r²SCAN predicts that AlZn$_{2}$CuS$_{4}$ [No. 82] has a hole conductivity effective mass (directional harmonic mean) of 0.694 m_0.

PBE0 gives tetragonal PbBaO$_{3}$ (+2% biaxial strain in the (100) plane) (remark: doubtful) a calculated band gap of 1.12 eV.

PET-OMat-S (machine-learned potential) predicts that ordered Mg$_{0.4}$Cd$_{0.2}$Zn$_{0.4}$Se [No. 160] has a volume per atom of 26.2 Å³ per atom.

PET-OMat-S (machine-learned potential) gives TaLaN$_{2}$Se [No. 99] a Voigt–Reuss–Hill shear modulus of 41.40 GPa, an E$_{VRH}$ of 109.6 GPa, an elastic constant C$_{11}$ of 197.1 GPa, an elastic constant C$_{12}$ of 93.01 GPa, an elastic constant C$_{13}$ of 67.33 GPa and an elastic constant C$_{33}$ of 121.1 GPa.

rSCAN gives ordered Ba$_{0.5}$Ca$_{0.5}$BiO$_{2}$I [No. 38] (remark: doubtful: it includes the strain energy of another functional's geometry) a ΔH$_{mix}$ relative to CaBiO$_{2}$I (Cmcm) and BaBiO$_{2}$I (Cmcm) of 12.23 meV atom⁻¹.

PBEsol predicts that NiAu2Zn [P4mm] has a formation enthalpy of -0.11 eV atom⁻¹.

MACE-MPA-0 (machine-learned potential) predicts that Ga$_{2}$In$_{2}$BN$_{5}$ [No. 119] has a frequency of the lowest Γ-point optical mode (negative values denote imaginary frequencies) of -367.3 cm⁻¹.

AM05 predicts that ZnAu$_{3}$Hf$_{2}$ [No. 99] has a calculated band gap of 0.00 eV.

HISS gives Ge6SiC [R3m] (+0.5% uniaxial strain along [0001]) a calculated band gap of 0.00 eV.

WC predicts that Pt$_{2}$Ta [No. 71] (at 12 GPa) has a N(E) within ~0.2 eV of E$_{F}$ of 0.487 states/eV per atom and an average Fermi velocity of 6.447 10⁵ m/s.

PBEsol gives zinc-blende MgTe (-2% uniaxial strain along [110]) a strain energy of 1.449 meV atom⁻¹ and a σ (uniaxial, tension positive) of -0.695 GPa.

LDA gives Nb$_{2}$Ta$_{3}$CN$_{4}$ [No. 156] a volume per atom of 10.6 Å³ per atom.

HSEsol predicts that CdAgLaSb$_{2}$ [No. 156] has a calculated lowest direct bandgap of 0.919 eV.

MEAM (force field) gives Fe4Al3 [I4/mmm] (+3% uniaxial strain along [001]) (remark: without LO-TO splitting) a highest Γ-point phonon frequency of 355 cm⁻¹.

BEEF-vdW gives Mo2NbRu2Cu [P4mm] a volume per atom of 15.1 Å³ per atom.

HSE06 predicts that VW3 [Immm] has a calculated band gap of 0.00 eV.

G0W0+BSE gives PCl$_{2}$Br [No. 1] (on the lattice of AsCl2Br) a binding energy of the lowest zero-momentum exciton of 0.995 eV, a spectral position of the lowest-energy bright exciton of 3.547 eV and a refractive index n at 589 nm with electron-hole interaction of 1.973.

SG4 predicts that SnZr$_{2}$ [No. 65] has a N(E) within ~0.2 eV of E$_{F}$ of 0.761 states/eV per atom.

PBEsol predicts that Heusler InPd$_{2}$Gd has a volume per atom of 19.0 Å³ per atom. When it is measured, the volume is 19.27 Å³/atom (diffraction).

B3PW91 gives alpha-PbO2-type CaCl$_{2}$ a calculated lowest direct bandgap of 7.495 eV. Experimentally, CaCl2 (Pnnm) has a band gap of 10.5 eV (single crystal, XPS and quantum yield).

HSE06 gives Mo$_{2}$TiSiC$_{4}$ [No. 156] (remark: without LO-TO splitting) a highest Γ-point phonon frequency of 794 cm⁻¹.

MACE-MPA-0 (machine-learned potential) gives Cu$_{2}$Mo [No. 123] a formation enthalpy of 0.78 eV atom⁻¹.

SOGGA11 gives NiMg [No. 123] (remark: without LO-TO splitting) a highest Γ-point phonon frequency of 258 cm⁻¹.

PBEsol gives SrLi$_{2}$O$_{2}$ [No. 164] a hole conductivity effective mass (directional harmonic mean) of 1.043 m_0, a Voigt–Reuss–Hill shear modulus of 54.19 GPa, an E$_{VRH}$ of 133.8 GPa, an elastic constant C$_{11}$ of 138.5 GPa and an elastic constant C$_{12}$ of 42.96 GPa.

PBEsol gives Sn2CGe [R3m] a volume per atom of 21.8 Å³ per atom.

PBEsol predicts that La2IrAg [R3m] has a volume per atom of 27.8 Å³ per atom.

LDA predicts that TiRuTe [F-43m] has a calculated lowest direct bandgap of 1.395 eV.

HSE06 predicts that Sb2O2Se [I4/mmm] has a calculated band gap of 0.54 eV.

HSE06 gives ordered Sc$_{0.6}$Al$_{0.4}$N [No. 166] (+3% biaxial strain in the (0001) plane) a calculated band gap of 1.55 eV.

r²SCAN gives BaAl2SiSe6 [P1] a theoretical density of 4.286 g/cm3, an average nearest-neighbor distance ⟨d$_{NN}$⟩ of 2.433 Å, a length of lattice vector a of 6.463 Å, a cell parameter along the b axis of 6.570 Å, a lattice parameter c of 6.714 Å and an average bond length from Al to its 4 closest atoms of 2.392 Å.

BEEF-vdW predicts that Ta [No. 229] (+2% uniaxial strain along [001]) has a ρ$_{0λ}$ within the basal plane of 4.290 10⁻¹⁶ Ω m², a ρλ along the c-axis of 4.566 10⁻¹⁶ Ω m², a strain energy of 2.295 meV atom⁻¹ and a σ (uniaxial, tension positive) of 2.354 GPa.

PBEsol gives ordered Sn$_{0.2}$Si$_{0.3}$Ge$_{0.5}$ [No. 160] (+1.5% shear strain between [0001] and [1-100]) a frequency of the lowest Γ-point optical mode (negative values denote imaginary frequencies) of 36.00 cm⁻¹.